r2SCAN run on Sr2RuGa [R3m], -1.5% biaxial strain in the (0001) plane finished: calculated band gap = 0.00 eV
DD-RSH-CAM run on ScGaAl2N4 [Pmm2] finished: calculated band gap = 4.52 eV
r²SCAN+D3(BJ) run on MgNb2O6 [Amm2], same cell size and shape as MgV2O6 finished: calculated band gap = 3.53 eV; vs experiment: unstrained MgNb2O6 (Pbcn): optical gap 4.2 eV (single crystal, 15 K, optical absorption edge)
B3PW91 run on MgZnSe2 [Pmn21] finished: calculated band gap = 2.68 eV